* RuPt4 [R-3m]: optB88-vdW energy of formation 0.01 eV per atom
* TiSnGe2O8 [Imm2]: HSEsol calculated smallest direct gap 3.394 eV
* Ga3Al2N3Sb2 [R3m]: LDA (remark: doubtful) density of states within about 0.2 eV of the Fermi level 0.214 states/eV per atom
* TiHfV2N4 [P3m1]: TPSS energy of formation -1.28 eV per atom
* Pb5Se4Te [C2/m], -0.75% uniaxial strain along [001]: PBEsol (remark: without LO-TO splitting) top optical phonon 134 cm⁻¹
* AgInS2 [Pmn21]: r2SCAN+D3(BJ)-ATM energy of formation -0.54 eV per atom
* TaIrTiAl [F-43m]: PBEsol (remark: not the ground state) energy of formation -0.44 eV per atom
* Ba2AuAs [R-3m]: PBEsol mean electron mass 0.23 electron masses
* GaAl2N3 [P31m]: HLE17 calculated band gap 3.95 eV [expt.: GaAl2N3 (alloy, P63mc): band gap 4.87 eV (film, optical transmittance and reflectance)]
* MoSiGe [P3212]: HISS mean electron mass 0.45 electron masses
* HgCd5S3Se3 [P3m1]: r2SCAN+D3(BJ) volume 26.8 Å³ per atom
* Be3CdS3Se [R3m]: r²SCAN (remark: without LO-TO splitting) top optical phonon 624 cm⁻¹
* BaPdAlSi2 [I-4m2]: r²SCAN density of states within about 0.2 eV of the Fermi level 0.278 states/eV per atom, Drude plasma energy (mean over directions) 4.137 eV, Drude plasma energy (in the basal plane) 4.539 eV, Drude plasma energy (along c) 3.186 eV, resistivity times mean free path, ρλ (mean over directions) 20.72 10⁻¹⁶ Ω m², resistivity times mean free path, ρλ (in the basal plane) 18.17 10⁻¹⁶ Ω m²
* Sn5S2Se2Te [R3m], (10-10) plane strained biaxially by +1.2%: SCAN+rVV10 calculated smallest direct gap 0.226 eV
* NbV5 [P-3m1]: PET-MAD-S 1.6 (machine-learned potential) shear modulus (Hill average) 25.21 GPa, Young's modulus (Hill average) 71.16 GPa, elastic constant C11 165.6 GPa, elastic constant C12 118.6 GPa, elastic constant C13 120.1 GPa, elastic constant C33 157.5 GPa
* In2Al2NSb3 [R3m]: r²SCAN density 5.087 g/cm³, mean distance to the nearest neighbour 2.464 Å, lattice constant a 4.225 Å, lattice constant c 42.00 Å, mean distance from the N site to its 4 nearest neighbours 2.316 Å